compound & symmetry & system & expt. & method & remark & result \\
\hline
Ba2IrCuO6 (barium iridium copper oxide) & I4/m & (100) biaxial strain, ε∥ = +3%, ε⊥ = 0 & - & DFT (PBEsol) & doubtful & net spin moment 0.31 μ_B/atom \\
PbCd3SeTe3 & Pmm2 & (001) biaxial strain, ε∥ = +1%, ε⊥ = 0 & - & B3LYP & - & theoretical Eg^dir 2.538 eV \\
Ga3BP4 & P-4m2 & atomic ordering with Pmm2 symmetry & - & DFT (PBEsol) & - & mean atomic volume 17.7 Å³ per atom \\
ErAgTe2 & P-421m & at 4 GPa & - & DFT (PBEsol) & - & theoretical band gap 0.00 eV \\
Ca2LaPt2PdCd3 & Amm2 & - & - & DFT (r2SCAN) & - & bulk modulus B0 76 GPa \\
InAlB2P4 & P3m1 & -3% biaxial strain in the (0001) plane & - & SCAN+rVV10 & - & theoretical band gap 0.00 eV \\
epsilon-Fe3Ge & - & biaxially strained by -2.4% in the (0001) plane & unstrained Fe3Ge (P63/mmc): a = 5.175, c = 4.226 Å & DFT (PBEsol) & - & a 4.936 Å; cell parameter along the c axis 4.211 Å; theoretical density 8.974 g/cm^3; mean nearest-neighbour distance 2.432 Å; shortest Ge–X distance (X in the first shell) 2.468 Å; longest center-to-vertex distance in the Ge coordination polyhedron 2.558 Å \\
intermetallic SrMgGa4 & P-6m2 & - & - & DFT (r2SCAN) & - & DOS within ~0.2 eV of EF 0.242 states/eV per atom; G_VRH 28.60 GPa; Hill Young's modulus EH 72.36 GPa; elastic tensor component C11 105.7 GPa; elastic tensor component C12 40.46 GPa; elastic tensor component C13 33.44 GPa \\
HfSeCl2 & R3m & - & - & RPA@r2SCAN & - & enthalpy of formation -1.14 eV per atom \\
In4GaP4As & R3m & lattice fixed to that of In4GaP4Sb & - & DFT-LDA & - & theoretical band gap 0.00 eV \\
SrVF6 (strontium vanadium fluoride) & Fm-3m & - & - & MS-B86bl & - & DOS within ~0.2 eV of EF 1.013 states/eV per atom; degree of spin polarisation around EF 100 %; highest spin magnetic moment among all atomic sites 1.020 μB \\
Ti3NbCo4 & R-3m & - & - & BEEF-vdW & - & net spin moment 0.15 μ_B/atom \\
Na6Si2O7 & P2/c & - & - & DFT (r2SCAN) & - & average distance from the Na site to the atoms in its nearest-neighbour shell 2.284 Å \\
Ta2ZrS2Se4 & P3m1 & - & - & HSE06+D3(BJ) & doubtful: it includes the strain energy of another functional's geometry & enthalpy of formation -1.12 eV per atom \\
ordered Cd0.375Hg0.625Te & R3m & - & - & hybrid DFT (HSE06) & - & theoretical Eg^dir 0.317 eV \\
Cd2Pb3SnS6 (cadmium lead tin sulfide) & P3m1 & - & - & r2SCANh & - & theoretical band gap 1.00 eV \\
Na2BaSrB2O6 & Cm & - & - & hybrid DFT (HSE06) & - & a 9.387 Å; b 5.486 Å; cell parameter along the c axis 6.160 Å; theoretical density 4.139 g/cm^3; mean nearest-neighbour distance 1.750 Å; interaxial angle β in the conventional cell 100.7 ° \\
KVTe2O8 & C2/m & - & - & DFT (r2SCAN) & - & mean distance between the tellurium site and the 4 closest atoms 1.890 Å \\
In2ZrCl6 (indium zirconium chloride) & P-31m & at p = 3 GPa & - & r2SCAN+rVV10 & - & mean atomic volume 27.1 Å³ per atom \\
CeNI & - & 2D sheet & - & PBEsol+SOC & - & VBM depth below vacuum 5.76 eV \\
NbMoCr2C2 (niobium molybdenum chromium carbide) & Pm & - & - & DFT (PBEsol) & - & enthalpy of formation -0.23 eV per atom \\
Hf2ZrMoSe8 & C2/m & - & - & rev-vdW-DF2 & - & DOS within ~0.4 eV of EF 0.470 states/eV per atom; degree of spin polarisation around EF 8.01 %; highest spin magnetic moment among all atomic sites 0.389 μB \\
TiMn2Fe5 & I4/mmm & - & - & r2SCAN+rVV10 & doubtful & DOS within ~0.2 eV of EF 0.766 states/eV per atom; degree of spin polarisation around EF -47.17 %; highest spin magnetic moment among all atomic sites 3.602 μB \\
LiZnGe (lithium zinc germanide) & P6_3/mmc & - & - & DFT (r2SCAN) & - & elastic tensor component C33 75.18 GPa; elastic tensor component C44 11.80 GPa; ν_VRH 0.277; polycrystalline P-wave velocity 4.382 km/s; speed of sound (shear waves, polycrystal) 2.435 km/s; Debye temperature (elastic) 320.1 K \\
RbMgIrCl6 & P312 & - & - & SCAN+rVV10 & - & directionally averaged hole effective mass (harmonic mean) 3.332 m_e; median energy of optical excitations 9.763 eV \\
Hf2Sn2S5Se3 & P3m1 & - & - & HSE06+D3 & - & theoretical band gap 1.35 eV \\
MgZrTe2 & P63/mmc & - & - & DFT (r2SCAN) & - & elastic tensor component C33 123.9 GPa; elastic tensor component C44 48.44 GPa; ν_VRH 0.269; polycrystalline P-wave velocity 4.427 km/s; speed of sound (shear waves, polycrystal) 2.490 km/s; Debye temperature (elastic) 280.9 K \\
sulvanite-type Cu3NbTe4 & P-43m & - & - & DFT (PBEsol) & - & R(589 nm) 49.00 %; RI at 589 nm 3.378; Im(ñ) at 589 nm 2.707; RI at 193 nm 1.426; Im(ñ) at 193 nm 1.557 \\
intermetallic Nb2W3Mo4 & P-3m1 & - & - & AM05 & - & DOS within ~0.2 eV of EF 0.415 states/eV per atom \\
Ca3Hg2AsP3 & Cm & - & - & DFT-LDA & - & mean atomic volume 21.3 Å³ per atom \\
YHf4Fe5 & P4/mmm & - & - & PET-OMat-S (machine-learned potential) & - & G_VRH 70.09 GPa; Hill Young's modulus EH 181.6 GPa; elastic tensor component C11 292.2 GPa; elastic tensor component C12 78.65 GPa; elastic tensor component C13 79.37 GPa; elastic tensor component C33 273.2 GPa \\
Nb2TiSiC4 & P3m1 & - & - & DFT (PBEsol) & - & mean atomic volume 12.7 Å³ per atom \\